BaTiO3 (space group C2221), neutral Ti interstitial, 30-atom cell / DFT (PBEsol) / largest shift of a host atom: 0.871 Å
ordered Sn0.5Ge0.5N (space group Ima2, No. 46), (010)-oriented surface, 7.8 Å thick film / hybrid DFT (HSE06) / ionization potential: 5.07 eV
ordered CdS0.5Te0.5 (space group P3m1, No. 156) / DFT (PBE) / volume: 31.0 Å³/atom
α-quartz SiO2 (space group P3121), B substituting for Si, 1 in 9 / DFT (PBE) / lattice constant a: 4.986 Å / lattice constant c: 5.445 Å / mean distance from the doped site to its 4 nearest neighbours: 1.471 Å / change in volume per atom: -3.190 %
B2 MgAu (space group Pm-3m), neutral Mg vacancy, 32-atom cell / DFT (PBEsol) / mean outward shift of the defect site's first shell of neighbours: -0.025 Å / largest shift of a host atom: 0.047 Å
ordered GaP0.5As0.5 (space group R3m, No. 160), As-site C (CAs) (site 1 of 2), 1 of 8 replaced / DFT (PBEsol) / lattice constant a: 3.868 Å / lattice constant c: 38.05 Å / mean distance from the doped site to its 4 nearest neighbours: 2.031 Å / change in volume per atom: -3.848 %
CuAuGe2 (space group P-3m1, No. 164), (10-10)-oriented surface, 13.7 Å thick film / DFT (PBEsol) (remark: doubtful) / density of states within about 0.2 eV of the Fermi level: 0.361 states/eV per atom
LiAg3Cl4 (space group P-43m) / DFT (PBE) / lattice constant a: 5.915 Å
Ag3AsS4 (space group P-43m, No. 215), neutral As-on-S antisite defect (AsS), 32-atom host supercell, chemical potentials taken from the elemental phases / DFT (r2SCAN) / formation energy: 1.26 eV
AlGaS3 (space group R-3, No. 148) / hybrid DFT (HSE06) / theoretical widest gap near the Fermi level: 2.631 eV / theoretical gap between filled and empty levels: 2.631 eV
Ni4Mn (space group I4/mmm, No. 139), (110)-oriented surface, 5.1 Å thick film / PET-OMat-S (machine-learned potential) / surface energy: 2.20 J/m2
ordered Cd0.5Zn0.5Te (space group R3m, No. 160), neutral Te monovacancy (VTe) (next to 3 Cd and 1 Zn), 28-atom host supercell, chemical potentials taken from the elemental phases / DFT (PBE) / formation energy: 2.00 eV
Cd4Zn2S3Se3 (space group P3m1), neutral Cd vacancy (site 3 of 4), 36-atom cell / r2SCAN+D4 (remark: doubtful: the moment doesn't fit the electron count, so bands are partly filled on this k-mesh) / net spin moment of the cell: 0.518 μB / largest spin moment on one atom: 0.083 μB
Ga2CdLi (space group P2/m, No. 10), neutral Li monovacancy (VLi) (site 2 of 2), 24-atom host supercell, chemical potentials taken from the elemental phases / DFT (PBE) (remark: doubtful: it includes the strain energy of another functional's geometry) / formation energy: 0.76 eV
Sn2Ge3Se2Te3 (space group Cm), (010) surface, 4.2 Å film / DFT (PBEsol) / ionization potential: 4.43 eV
GeBiSbTe4 (space group R3m, No. 160), nanosheet, 2-layer stack / DFT-LDA (remark: doubtful) / ionization potential: 4.92 eV
ordered Zr1.5Ti0.5N (space group Amm2, No. 38), neutral N interstitial (N_i), 24-atom host supercell / RPBE / density of states within about 0.4 eV of the Fermi level: 0.505 states/eV per atom
ordered In0.5Al0.5GaO3 (space group R3, No. 146) / SevenNet-l3i5 (machine-learned potential) / shear modulus (Hill average): 81.24 GPa / Young's modulus (Hill average): 212.9 GPa / elastic constant C11: 332.4 GPa / elastic constant C12: 153.6 GPa / elastic constant C13: 107.3 GPa / elastic constant C33: 294.0 GPa
NbMn2Al (space group Fm-3m), (110) surface, 6.4 Å film / DFT (PBE) / density of states within about 0.2 eV of the Fermi level: 0.918 states/eV per atom / spin polarisation near the Fermi level: -35.65 % / largest spin moment on one atom: 2.501 μB
B1 KH / PET-OMAD-S (machine-learned potential) / bulk modulus: 14 GPa [lab value: bulk modulus 15.6 GPa (powder, high-pressure X-ray diffraction)]
AlSb (space group F-43m), In substituting for Al, 1 in 16 / DFT (PBE) (remark: doubtful: it includes the strain energy of another functional's geometry) / substitution energy: 0.18 eV
SnSi2C3 (space group P3m1, No. 156) / DFT (PBEsol) / lattice constant a: 3.245 Å / lattice constant c: 7.996 Å
Cu, (001)-oriented surface, 8.9 Å thick film / DFT (PBEsol) / density of states within about 0.2 eV of the Fermi level: 0.325 states/eV per atom
SnGeCSi9 (space group Cm), Co substituting for Si (site 6 of 9), 3.7% Co / DFT (r2SCAN) / density of states within about 0.4 eV of the Fermi level: 0.159 states/eV per atom
AlCoRu (space group I4mm, No. 107) / MACE-MPA-0 (machine-learned potential) / elastic constant C44: 127.5 GPa / Poisson's ratio (Hill average): 0.279 / longitudinal speed of sound in a polycrystal: 5.590 km/s / transverse speed of sound in a polycrystal: 3.094 km/s / elastic Debye temperature: 442.6 K
ordered Sn0.25Si0.25Ge0.5 (space group C2/m, No. 12), (001)-oriented surface, film thickness: 14.2 Å, termination: H / DFT (PBE) / theoretical smallest direct gap: 0.595 eV
AuCa2As (space group Immm, No. 71), Ca-site Na (NaCa), doped with 6.25% sodium, biaxially strained by -3% in the ordered crystal's own (110) plane / DFT (PBEsol) / theoretical gap between filled and empty levels: 0.000 eV
ordered PbS0.8Se0.2 (space group C2/m, No. 12), (010)-oriented surface, 4.3 Å thick film / rSCAN / ionization potential: 5.08 eV
Nb5Te4 (space group I4/m, No. 87), neutral Nb interstitial (Nb_i), 27-atom host supercell / DFT (PBE) / density of states within about 0.4 eV of the Fermi level: 0.652 states/eV per atom
Ti3Zn2O8 (space group R-3m, No. 166), neutral Zn-on-Ti antisite defect (ZnTi), 26-atom host supercell, chemical potentials taken from the elemental phases / DFT (PBEsol) / formation energy: 8.31 eV
ZnCuO2 (space group P-4m2, No. 115), Zn-site Ga (GaZn), biaxial ε_∥ = +1% on (001), 25% Ga / DFT-LDA / lattice constant a: 3.204 Å / lattice constant c: 8.686 Å / mean distance from the doped site to its 4 nearest neighbours: 1.858 Å / change in volume per atom: 0.721 %
Ge5SiC2 (space group R3m), Al substituting for Si, 1 in 4 / DFT (PBE) / density of states within about 0.4 eV of the Fermi level: 0.144 states/eV per atom